First-principles data

Calculations on the (010) WCoP surface (Pnma) (7.4-Å-thick slab) with rev-vdW-DF2 yield a theoretical band gap of 0.00 eV.
With rSCAN, we obtain for rocksalt PbSe (Fm-3m) a theoretical band gap of 0.63 eV. Experimentally, it has a band gap of 0.27 eV (powder, diffuse reflectance).